DFT results

Crystal, Space group, System, Theory, Volume [Å³ per atom], lab value
AlSb, "Pmmn, orthorhombic", -, DFT (PBEsol), 23.2, AlSb (F-43m): volume = 28.86 Å³/atom (diffraction)
CdMnSeTe, "Cm, monoclinic", -, PET-OMat-S (machine-learned potential), 31.0, -
Pd2NCl, "P-4m2, tetragonal", -, DFT-LDA, 14.5, -
ordered Hf0.5Ti0.5Ge, "Pmmn, orthorhombic", -, DFT (PBEsol), 16.9, -
ZrN, "P63/mmc, hexagonal", -, CHGNet 0.3.0 (machine-learned potential), 12.2, ZrN (Fm-3m): volume = 11.99 Å³/atom (diffraction)
Cs6CoZnCl10, "I-42m, tetragonal", -2.4% uniaxial strain along [110], PET-OMat-S (machine-learned potential), 36.2, -
HfZrS4, Pc, -, DFT (PBE), 20.1, -
TiReSi, "P-62m, hexagonal", +1% uniaxial strain along [0001], optB88-vdW, 14.6, -